1. trigonal ordered Ba$_{1.5}$Sr$_{0.5}$GeO$_{3}$ (P$\bar{3}$m1, #164), under biaxial strain of -2% in the (10$\bar{1}$0) plane: B1WC computed E$_{g}$^dir 3.246 eV
2. Mg4Pt3Zn (P4/mmm): DFT (PBEsol) cell volume per atom 15.6 Å³ per atom
3. CsRbCa2Bi2 (P4mm): DD-r2SCANH computed bandgap energy 2.06 eV
4. BNH2 (P43212): HSE06+D3(BJ) conduction-band effective mass 1.89 m_0
5. tetragonal Ru$_{8}$Si (I4/mmm, #139): DFT (PBEsol) elastic stiffness constant C$_{33}$ 496.3 GPa, elastic stiffness constant C$_{44}$ 178.5 GPa, isotropic Poisson ratio (VRH) 0.292, polycrystalline longitudinal sound velocity 6.640 km/s, isotropic aggregate V$_{S}$ 3.596 km/s, θ$_{D}$^el 504.1 K
6. monoclinic C$_{5}$FeSe$_{5}$ (C2/c, #15): TPSSh computed bandgap energy 2.18 eV
7. C12H24MnN6O2S4 (P21/c), at 2 GPa: rVV10 (remark: without LO-TO splitting) top zone-centre optical mode 3350 cm-1
8. tetragonal Al$_{5}$FeHf (P4/mmm, #123), ε$_{biax}$ = -3.6% in the (110) plane, all other strains zero: DFT (PBEsol) computed bandgap energy 0.00 eV
9. post-perovskite iron(III) oxide: DFT (PBEsol) (remark: doubtful) cell volume per atom 8.6 Å³ per atom; vs measured: Fe2O3 (R-3c): volume 10.06 Å³/atom (diffraction)
10. hexagonal BaNi$_{4}$O$_{7}$ (P6$_{3}$/m, #176): SevenNet-0 (machine-learned potential) lowest optical phonon frequency at Γ (imaginary shown as negative) 49.88 cm-1
11. La2S2HF (P-6m2): DFT (PBEsol) elastic stiffness constant C$_{13}$ 51.12 GPa, elastic stiffness constant C$_{33}$ 120.0 GPa, elastic stiffness constant C$_{44}$ 53.00 GPa, isotropic Poisson ratio (VRH) 0.261, polycrystalline longitudinal sound velocity 5.389 km/s, isotropic aggregate V$_{S}$ 3.064 km/s
12. Ca4Ni4Cd (C2/m), on the lattice of Ca4Ni4Ga: HISS computed bandgap energy 0.00 eV
13. triclinic C$_{22}$H$_{24}$Se$_{4}$ (P$\bar{1}$, #2), same cell size and shape as C$_{22}$H$_{24}$S$_{4}$: r2SCAN+D3(BJ) average nearest-neighbour interatomic distance 1.216 Å, average nearest-neighbor distance at the 2-coordinate Se site 1.893 Å
14. trigonal yttrium sesquiselenide (P$\bar{3}$m1, #164), shear strain of +0.75% between the [1$\bar{1}$00] and [0001] directions: GW (G0W0@PBEsol) threshold energy for strong absorption (10 per micrometer) 2.885 eV, power reflection coefficient at 589 nm 26.76 %, n at 589 nm 3.143, imaginary part of the refractive index at 589 nm 0.000, n at 193 nm 2.187, imaginary part of the refractive index at 193 nm 2.191
15. monoclinic ordered CrGaSe$_{0.5}$S$_{2.5}$ (Cm, #8), magnetic moments reversed on every other (001) plane: DFT (r2SCAN) computed bandgap energy 1.47 eV
16. R-niobium(V) oxide, [001] axis strained uniaxially by +2.4%: B3LYP computed E$_{g}$^dir 4.910 eV; vs measured: unstrained Nb2O5 (orthorhombic, Pbam): band gap 3.5 eV